Computed values

Q: What does GGA-PBE give for NbTaO5(1 0 0) surface in Pmn21 (thickness t = 7.7 Å)?
A: The electron affinity is 3.96 eV.

Task: estimate the LDA result for rhombohedral germanium telluride(11-20) surface (thickness t = 8.5 Å).
Answer: electron affinity 4.28 eV
When GeTe (R3m) is measured, the electron affinity is 4.2 eV (2e+20 carriers per cm³, from Al-Al2O3-GeTe junction, tunnelling).

Q: What does GGA-PBE give for PbGe3STeSe2 in Pm (remark: doubtful: it includes the strain energy of another functional's geometry)?
A: The energy of mixing from PbGe3SSe3 and PbGe3STe3 in the Pm structure is -0.394 meV/atom.

Q: What does Buckingham (force field) give for titanium dioxide-II(0 1 0) surface in Pbcn (thickness t = 8.4 Å)?
A: The surface energy is 1.84 J/m2.
As measured, TiO2 (rutile, P42/mnm) has a mean surface energy of 2.2 J/m² (anhydrous surface).

Task: estimate the LDA result for TiGeSi in Fdd2.
Answer: density of states within about 0.2 eV of the Fermi level 0.366 states/eV per atom

Task: estimate the LDA result for Al4CoLa in Pmma (remark: doubtful: it includes the strain energy of another functional's geometry).
Answer: energy of formation -0.52 eV/atom

Task: estimate the r2SCAN+rVV10 result for a two-dimensional crystal of 1T-titanium diselenide (thickness 1 layer).
Answer: density of states within about 0.2 eV of the Fermi level 0.255 states/eV per atom

Q: What does SevenNet-0 (machine-learned potential) give for orthorhombic iron ditelluride(0 0 1) surface (thickness t = 3.8 Å)?
A: The surface energy is 0.48 J/m2.

Q: What does LDA give for a neutral Cd-on-Ga antisite in CdZnGa4O8 in F-43m (28-atom cell, from the pure elements) (remark: doubtful: it includes the strain energy of another functional's geometry)?
A: The defect formation energy is 4.15 eV.

Task: estimate the PBE0@PBE result for a neutral Se monovacancy (site 1 of 3) in a sheet of As2Se3 (arsenic triselenide) (30-atom supercell) (remark: doubtful).
Answer: ionization energy 6.05 eV

Task: estimate the GGA-PBEsol result for Al8YTb in Imm2.
Answer: calculated band gap 0.00 eV

Q: What does GGA-PBE give for Hf2S (dihafnium sulfide) in P63/mmc (with -0.8% equibiaxial strain applied parallel to (0001))?
A: The lattice constant a is 3.359 Å and the lattice constant c is 11.85 Å.
In the lab, unstrained Hf2S (P63/mmc) shows a = 3.377, c = 11.851 Å (powder, X-ray diffraction).

Task: estimate the PBE+U result for Sc substituting for Cr in CuCrO2 in C2/m (1 in 8).
Answer: net spin moment of the cell 3 μB and largest spin moment on one atom 2.793 μB

Task: estimate the GGA-PBEsol result for ScGaInSb3 in I4mm.
Answer: density of states within about 0.4 eV of the Fermi level 0.468 states/eV per atom

Q: What does MACE-MPA-0 (machine-learned potential) give for a neutral O vacancy (next to 1 Si) in Sn3SiO8 in C2/m (36-atom cell, from the pure elements)?
A: The defect formation energy is 4.23 eV.

Q: What does GGA-PBEsol give for AlFe2B2 MAB phase(1 0 0) surface (thickness t = 7.2 Å)?
A: The surface energy is 3.29 J/m2.